Simulation summary

According to HSE06 hybrid DFT, monoclinic (P21/c) ZrO2 with N on 3.12% of the anion sites and H on 3.12% of the anion sites (fully relaxed Zr32O60N2H2 supercell) (remark: not checked against measurements) has a computed bandgap (counting any defect levels) of 4.8 eV.
According to HSE06 on r2SCAN+rVV10 geometries, monoclinic (P21/c) Hf0.5Zr0.5O2 with Sc on 12.5% of the cation sites and Nb on 12.5% of the cation sites (stress-free, one quasi-random Hf12Zr12Sc4Nb4O64 cell) (remark: not checked against measurements) has a computed bandgap (counting any defect levels) of 4.3 eV.
According to HSE06 on r2SCAN+rVV10 geometries, single-layer MoSe2 stacked on polar single-layer In2S3 with the α-In2Se3 structure (2×2 MoSe2 on the tetrahedral side of a √3×√3 polar layer strained to match, 30° twist, P toward MoSe2) (remark: not checked against measurements) has a computed bandgap of 1.9 eV.
According to DFT-LDA, the P21/c monoclinic phase of ZrO2 with Al dopants at 6.25% of cation sites and charge-neutralizing O vacancies at 1.56% of sites (Zr30Al2O63 SQS supercell, one configuration, matched to the polar phase's (001) plane at +3% biaxial strain, own lowest-energy orientation) (remark: not checked against measurements) has a computed bandgap (counting any defect levels) of 3.6 eV.
At the DFT-LDA level, tetragonal (P42/nmc) ZrO2 with Sr on 3.12% of the cation sites and Mo on 3.12% of the cation sites (stress-free, one quasi-random Zr30SrMoO64 cell) (remark: not checked against measurements) shows a computed bandgap (counting any defect levels) of 2.3 eV.
According to HSE06 on r2SCAN+rVV10 geometries, polar orthorhombic (Pca21) HfO2 with Gd on 6.25% of the cation sites, Ti on 3.12% of the cation sites and compensating vacancies on 1.56% of the O sites (stress-free, one quasi-random Hf29Gd2TiO63 cell, lowest unconstrained path found for polarization reversal in 32 formula units) (remark: 4f levels left out) has a computed bandgap (at the transition state) of 4.9 eV.
At the r2SCAN+rVV10 level, monoclinic (P21/c) Hf0.5Zr0.5O2 with La on 6.25% of the cation sites, Ti on 3.12% of the cation sites and compensating vacancies on 1.56% of the O sites (stress-free, one quasi-random Zr15Hf14La2TiO63 cell) (remark: not checked against measurements) shows a computed bandgap (counting any defect levels) of 3.1 eV.
According to HSE06 on r2SCAN+rVV10 geometries, the P21/c monoclinic phase of HfO2 with Be dopants at 3.12% of cation sites and charge-neutralizing O vacancies at 1.56% of sites (zero stress, one Hf31BeO63 special quasirandom structure (SQS)) (remark: not checked against measurements) has a computed bandgap (counting any defect levels) of 5.4 eV.
According to HSE06 on r2SCAN+rVV10 geometries, AlN, layered hexagonal, buckling suppressed by constraint, cation-site dopants Ca (8.33%) and Si (8.33%) (Al40Ca4Si4N48 SQS supercell, one configuration, coherent with wurtzite (0001) at -3% biaxial strain) (remark: this method missed its lab check) has a computed bandgap (counting any defect levels) of 3.2 eV.
At the DFT-LDA level, the 8-formula-unit anatase TiO2 supercell with 2 Te substituted for Ti (single SQS, zero stress, space group P-1) (remark: not checked against measurements) shows a computed bandgap of 1.9 eV.
According to HSE06 on r2SCAN+rVV10 geometries, anatase-type TiO2 containing 1 oxygen vacancy and 2 Ti-site Lu for every 12 formula units (most favorable arrangement found, P1 symmetry, no external stress) (remark: not checked against measurements; 4f levels left out) has a computed bandgap of 4.3 eV.
According to HSE06 hybrid DFT, gallium-doped ZrO2 in the polar Pca2_1 phase, Ga on 6.25% of cation sites with compensating V_O on 1.56% of O sites (zero stress, one Zr30Ga2O63 special quasirandom structure (SQS)) (remark: not checked against measurements) has a computed bandgap (counting any defect levels) of 5.2 eV.
At the HSE06 on r2SCAN+rVV10 geometries level, antipolar orthorhombic (Pbca) Hf0.5Zr0.5O2 with Si on 6.25% of the cation sites (clamped to the polar phase's (111) plane at -1% biaxial strain, in its own lowest orientation, one quasi-random Hf15Zr15Si2O64 cell) (remark: not checked against measurements) shows a computed bandgap (counting any defect levels) of 5.3 eV.
At the HSE06 on r2SCAN+rVV10 geometries level, polar orthorhombic (Pca21) Hf0.5Zr0.5O2 with Gd on 12.5% of the cation sites, Si on 6.25% of the cation sites and compensating vacancies on 3.12% of the O sites (stress-free, one quasi-random Hf13Zr13Gd4Si2O62 cell, uniform polarization reversal with oxygen crossing the cation planes, through Pbcm) (remark: a more distorted form of the stress-free polar phase is lower; 4f levels left out) shows a computed bandgap (at the transition state) of 5.0 eV.
According to HSE06 on r2SCAN+rVV10 geometries, antipolar orthorhombic (Pbca) ZrO2 with Y on 6.25% of the cation sites, Gd on 6.25% of the cation sites and compensating vacancies on 3.12% of the O sites (stress-free, one quasi-random Zr28Y2Gd2O62 cell) (remark: not checked against measurements; 4f levels left out) has a computed bandgap (counting any defect levels) of 5.2 eV.
At the r2SCAN meta-GGA level, magnesium-doped ZnO, hexagonal BN-like polymorph with planarity enforced, 4.17% cation-site doping (zero stress, one Zn46Mg2O48 special quasirandom structure (SQS)) (remark: the same calculation in HSE06 missed its lab check) shows a computed bandgap (counting any defect levels) of 1.5 eV.
At the HSE06 hybrid DFT level, polar orthorhombic (space group No. 29) ZrO2 co-substituted with Y (3.12% of cation sites) and Sc (3.12% of cation sites) plus compensating O-site vacancies (1.56% of O sites) (zero stress, one Zr30YScO63 special quasirandom structure (SQS)) (remark: not checked against measurements) shows a computed bandgap (counting any defect levels) of 5.0 eV.
According to HSE06 on r2SCAN+rVV10 geometries, zinc blende AlN with Mg on 4.17% of the cation sites and Hf on 4.17% of the cation sites (stress-free, one quasi-random Al44Mg2Hf2N48 cell) (remark: this method missed its lab check) has a computed bandgap (counting any defect levels) of 3.5 eV.
At the HSE06 on r2SCAN+rVV10 geometries level, tetragonal (P42/nmc) HfO2:Gd with Gd at a cation-site fraction of 6.25% and compensating V_O at an O-site fraction of 1.56% (Hf30Gd2O63 SQS supercell, one configuration, matched to the polar phase's (001) plane at -1% biaxial strain, own lowest-energy orientation) (remark: not checked against measurements; the tetragonal cell is distorted, and is tetragonal only on average; the atoms moved further after the cell was relaxed, which leaves some stress; 4f levels left out) shows a computed bandgap (counting any defect levels) of 6.2 eV.
According to HSE06 on r2SCAN+rVV10 geometries, wurtzite AlN with B on 16.7% of the cation sites, with the dopants filling whole columns along c (stress-free, Al40B8N48 cell) (remark: this method missed its lab check) has a computed bandgap (counting any defect levels) of 5.9 eV.
At the HSE06 on r2SCAN+rVV10 geometries level, perovskite SrTiO3 with 1 Ba for Sr in 8 formula units (stress-free, space group R3m) (remark: not checked against measurements) shows a computed bandgap of 3.5 eV.
According to HSE06 on r2SCAN+rVV10 geometries, Ce-doped monoclinic HfO2 (P21/c) with 6.25% of cation sites substituted (Hf30Ce2O64 SQS supercell, one configuration, matched to the polar phase's (001) plane at -3% biaxial strain, own lowest-energy orientation) (remark: not checked against measurements) has a computed bandgap (counting any defect levels) of 4.4 eV.
According to HSE06 on r2SCAN+rVV10 geometries, O-deficient orthorhombic Pca2_1 ZrO2 with uncompensated vacancies on 6.25% of the O sites (shift-across path via Pbcm (O crosses the cation planes), homogeneous reversal, Zr32O60 cell, zero stress) has a computed bandgap (at the transition state) of 2.4 eV.
At the DFT-LDA level, zinc blende Al0.67Sc0.33N with compensating vacancies on 2.08% of the cation sites and compensating vacancies on 2.08% of the N sites (stress-free, one quasi-random Al31Sc16N47 cell) (remark: the same calculation in HSE06 missed its lab check) shows a computed bandgap (counting any defect levels) of 0.7 eV.
At the HSE06 on r2SCAN+rVV10 geometries level, the 180° domain wall on (10-10) in wurtzite SiC (the zigzag inversion boundary IDB*, at +2% biaxial strain across the polar axis) (remark: not checked against measurements; small changes of the gap are unreliable) shows a computed bandgap (of a single domain, on the supercell's k-mesh) of 3.4 eV, a computed bandgap (with the walls, on the supercell's k-mesh) of 3.3 eV, a VBM shift relative to a single domain of 0.11 eV and a CBM relative to the single-domain CBM of 0.03 eV.
At the HSE06 on r2SCAN+rVV10 geometries level, the 180° domain wall on (100) in polar orthorhombic (Pca21) ZrO2 (with the tetragonal pattern reversed and the polar layers in register, strained across the polar axis by -1.5% along a and 0% along b) (remark: not checked against measurements) shows a computed bandgap (of a single domain, on the supercell's k-mesh) of 5.5 eV, a computed bandgap (with the walls, on the supercell's k-mesh) of 5.3 eV, a VBM shift relative to a single domain of 0.13 eV and a CBM relative to the single-domain CBM of -0.10 eV.
At the DFT (PBEsol) level, polar orthorhombic (Pca21) ZrO2 with Si on 6.25% of the cation sites ((001) film at -3% biaxial strain, one quasi-random Zr30Si2O64 cell) (remark: not checked against measurements) shows a computed bandgap (counting any defect levels) of 3.7 eV.
At the HSE06 on r2SCAN+rVV10 geometries level, wurtzite GaN with Y on 33.3% of the cation sites ((0001) film at +3% biaxial strain, one quasi-random Ga32Y16N48 cell, uniform polarization reversal through the layered hexagonal structure) shows a computed bandgap (at the transition state) of 2.3 eV.
At the HSE06 hybrid DFT level, polar orthorhombic (Pca21) ZrO2 with 12.5% Ge on the cation sites, the dopants filling adjacent cation planes in turn, normal to the a axis (fully relaxed Zr28Ge4O64 supercell) (remark: not checked against measurements) shows a computed bandgap (counting any defect levels) of 5.2 eV.
At the HSE06 on r2SCAN+rVV10 geometries level, anatase TiO2 with 1 Sc for Ti and 1 Ta for Ti in 8 formula units (lowest arrangement found, stress-free, space group P-42m) (remark: not checked against measurements) shows a computed bandgap of 3.7 eV.
According to HSE06 on r2SCAN+rVV10 geometries, wurtzite AlN with Y on 33.3% of the cation sites ((0001) film at -2% biaxial strain, one quasi-random Al32Y16N48 cell) (remark: this method missed its lab check) has a computed bandgap (counting any defect levels) of 4.0 eV.
According to optB88-vdW//rev-vdW-DF2, Zr3N4 [Pnma] (remark: on a k-mesh that can miss the band edges) has a computed bandgap of 1.1 eV. Experiment gives Zr3N4 (Pnma) a band gap of 1.8 eV (optical absorption).